Computed values

Hf3Si2 in P4/mbm, #127 was studied in GGA-PBEsol, where its atomic volume equals 17.6 A^3/atom.

Within HSE06, Mo3Ni2O8 in P63mc, #186 (on the r2SCAN+U structure) is found to have a calculated energy gap of 2.77 eV. Experimentally, it has a band gap of 1.7 eV (polar hexagonal A2Mo3O8 (kamiokite type), single crystal, optical transmittance).

Within r2SCAN+D4, Ti2AlN in P63/mmc is found to have a vL of 8.91 km s⁻¹, a transverse sound velocity of 5.50 km s⁻¹ and a ΘD of 769 K. In experiments on Ti2AlN (P63/mmc), the longitudinal speed of sound is 8553 m/s (211 MAX phase), the transverse speed of sound is 5328 m/s (211 MAX phase) and the Debye temperature is 692 K (211 MAX phase, calorimetric).

Within B3LYP, O20P5Rb3Ti3 in Pca21, #29 is found to have a calculated minimum vertical gap between the valence and conduction bands of 4.57 eV. Experimentally, it has a band gap of 3.54 eV (orthorhombic, UV-Vis diffuse reflectance).

Within RPBE, dolomite CaMg(CO3)2 in R-3 (remark: of the electrons alone, at long wavelengths) is found to have a n of 1.64 and an optical anisotropy Δn of 0.185. Measurements on CaMg(CO3)2 (R-3) find a refractive index of 1.61 (dolomite, powder, mean index) and a size of the birefringence of 0.18 (dolomite, single crystal).

B10Ba2O17 in P-1, #2 (on the r2SCAN structure) was studied in DD-r2SCANH with spin-orbit coupling, where its calculated minimum vertical gap between the valence and conduction bands equals 9.89 eV.

HPd in Fm-3m, #225 was studied in HSE06, where its effective isotropic shear modulus μ equals 43.7 GPa, its tensile modulus (isotropic) equals 122 GPa, its polycrystalline Poisson's ratio ν equals 0.392, its stiffness matrix element C11 equals 217 GPa, its stiffness matrix element C12 equals 174 GPa and its stiffness matrix element C13 equals 174 GPa.

Within revPBE, B8Cd12Ge17O58 in P-4, #81 is found to have a unit cell dimension a of 15.285 Å and a c-axis lattice parameter of 4.812 Å. Experimentally, B8Cd12Ge17O58 (P-4) has a = 14.928, c = 4.697 Å (293 K, diffraction).

Eu2O12W3 in C2/c, #15 (on the r2SCAN structure) was studied in r2SCAN with independent particles and r2SCAN's gap, where absorption reaches 1 per μm, where its calculated optical gap E_opt equals 0.67 eV.

Within LAK, LiNO3 in R-3c, #167 is found to have a ΔEf of -1.05 eV/atom. In the lab, it shows a formation enthalpy of -482.9 kJ/mol (298.15 K, National Bureau of Standards evaluation of thermochemical measurements).

dhcp La was studied in BLYP, where its stiffness matrix element C33 equals 46.5 GPa, its stiffness matrix element C44 equals 12.5 GPa and its stiffness matrix element C66 equals 13.5 GPa.

Within GLLB-SC, Na2In2SiS6 in Cc (on the r2SCAN structure) is found to have a calculated minimum vertical gap between the valence and conduction bands of 4.51 eV. As measured, it has a band gap of 3.27 eV (monoclinic).

Within LAK, Ba2CuTeO6 in C2/m is found to have an atomic volume of 14.7 A^3/atom. Experiment gives Ba2CuTeO6 (I4/m) a volume of 13.50 Å³/atom (diffraction).

Within vdW-DF2, magnesiochromite (Cr2MgO4) is found to have a unit cell dimension a of 8.510 Å. In experiments on it, a = 8.333 Å (picrochromite, spinel, 299 K, X-ray diffraction).

BaSm2CuO5 in Pnma was studied in LDA (remark: of the electrons alone, at long wavelengths), where its n equals 3.01 and its optical anisotropy Δn equals 1.09.

Within GGA-PBE, CoPt3 in Pm-3m is found to have an atomic volume of 14.7 A^3/atom. In experiments on it, the volume is 14.06 Å³/atom (diffraction).

perovskite NdO3Sc was studied in PBE0 (remark: of the electrons alone, at long wavelengths), where its n equals 2.05 and its optical anisotropy Δn equals 0.0480. In experiments on NdO3Sc (Pnma), the refractive index is 2.15 (film, ellipsometry at 400 nm).

Within r2SCAN0, AsO5RbTi in Pna21, #33 is found to have a high-frequency dielectric constant of 3.17.

tetragonal SiU3 was studied in r2SCAN+rVV10, where its ΔEf equals -0.24 eV/atom. Experiment gives SiU3 (I4/mcm) a formation enthalpy of -100 kJ/mol (fluorine bomb calorimetry).

tetragonal rutile O2Sn was studied in PET-MAD, Reuss's bound at 300 K, on a structure that the potential relaxed and DFT didn't, where its bulk modulus B0 equals 190 GPa. In experiments on it, the bulk modulus is 212.3 GPa (rutile).

Cs2O12TeW3 in P63, #173 was studied in BEEF-vdW, where its atomic volume equals 17.4 A^3/atom. When Cs2O12TeW3 (P63) is measured, the volume is 16.03 Å³/atom (296 K, diffraction).

TbPO4 in I41/amd was studied in HSE06 (remark: without LO-TO splitting), where its highest optical phonon frequency at Γ equals 1071 cm^-1. Measurements on it find a highest zone-centre phonon of 1048 cm⁻¹ (295 K, micro-Raman).

Within r2SCAN0, NaO6ScSe2 in Pnma, #62 is found to have a ΔEf of -1.88 eV/atom.

Within r²SCAN, Mn5Si3-type Si3Zr5 in P63/mcm, #193 is found to have an atomic volume of 19.3 A^3/atom. As measured, it has a volume of 18.71 Å³/atom (diffraction).